Computed values

| Formula | Space group | System | Functional | Remark | E_f [eV/atom] | lab value |
|---|---|---|---|---|---|---|
| Mg3Y4Ag | #123 | - | SCAN | doubtful: it includes the strain energy of another functional's geometry | -0.20 | - |
| Na4Si3Ge | Pmm2 | - | MS0 | doubtful: it includes the strain energy of another functional's geometry | 0.05 | - |
| VMoSiC3 | P3m1 | - | RPA@r2SCAN | - | 0.25 | - |
| silver bismuth telluride | #123 | - | DFT-PBEsol | - | -0.03 | - |
| Pd3TeSSe4 | #156 | - | r2SCAN+rVV10 | - | -0.31 | - |
| Mo2Co5Ir | #38 | - | DFT-HSE06 | doubtful: it includes the strain energy of another functional's geometry | 0.16 | - |
| Sc2MnCuGa4 | #38 | - | DFT-r2SCAN | doubtful: it includes the strain energy of another functional's geometry | -0.48 | - |
| MnGe2O5 | #2 | - | DFT-r2SCAN | not the ground state | -1.88 | - |
| SnCdGe2As4 | P1 | - | DFT-r2SCAN | - | -0.01 | - |
| IrRu6 | #166 | - | GAM | doubtful: it includes the strain energy of another functional's geometry | 0.07 | - |
| VCrFe | #129 | - | DFT-PBEsol | - | -0.11 | - |
| TiCo2Zn3 | #65 | - | PET-OMat-S (machine-learned potential) | - | -0.09 | - |
| Hf2TiCrN4 | #74 | Imma ordering, 62% unlike pairs | MACE-MPA-0 (machine-learned potential) | - | -1.41 | - |
| Ga2CuGeO5 | #156 | - | rev-vdW-DF2 | - | -1.31 | - |
| BaLi4Sb2 | #166 | - | MACE-MPA-0 (machine-learned potential) | - | -0.77 | - |
| Lu6IrTeSe | P-62c | - | DFT-PBEsol | - | -0.85 | - |
| Ga7N2P2As3 | #160 | - | SG4 | doubtful: it includes the strain energy of another functional's geometry | -0.13 | - |
| ZnGaAlO4 | I-4 | - | MACE-MPA-0 (machine-learned potential) | - | -2.25 | - |
| VPt3 | #59 | - | RPA@PBEsol | doubtful: it includes the strain energy of another functional's geometry | -0.51 | VPt3 (I4/mmm): formation enthalpy = -110 kJ/mol, or -0.284 eV/atom (direct synthesis calorimetry at 1473 K) |
| TiTaMoCo | #216 | - | DFT-PBEsol | - | -0.25 | - |
| ZnSc2CSn | #123 | - | DFT-HSE06 | doubtful: it includes the strain energy of another functional's geometry | -0.54 | - |
| Cs2MgSnTe4 | I-42m | - | DFT-r2SCAN | - | -0.95 | - |
| TiNi6Si | #123 | - | DFT-r2SCAN | - | -0.45 | - |
| TiHfCN | #123 | - | DFT (LDA) | - | -1.57 | - |
| Cs2Rb2AuBr2Cl | #10 | - | DFT-HSE06 | - | -1.53 | - |
| La3YAu4Sn4 | #12 | - | r2SCAN+SOC | doubtful: it includes the strain energy of another functional's geometry | -0.93 | - |
| In2Al2B3N7 | #44 | - | PET-OMat-S (machine-learned potential) | - | -0.49 | - |
| WFe2AuN | P4/mmm | - | DFT-HSE06 | not the ground state; doubtful: it includes the strain energy of another functional's geometry | 0.04 | - |
| InGeTe3 | #148 | - | PET-MAD-S 1.6+D3(BJ) (machine-learned potential) | - | -0.28 | - |
| ScPbSe3 | #36 | - | rev-vdW-DF2 | - | -0.94 | - |
| Tl2FeFCl3 | #71 | - | vdW-DF2 | not the ground state | -1.65 | - |
| Sr2AgAuO4 | #12 | - | DFT-PBEsol | - | -1.59 | - |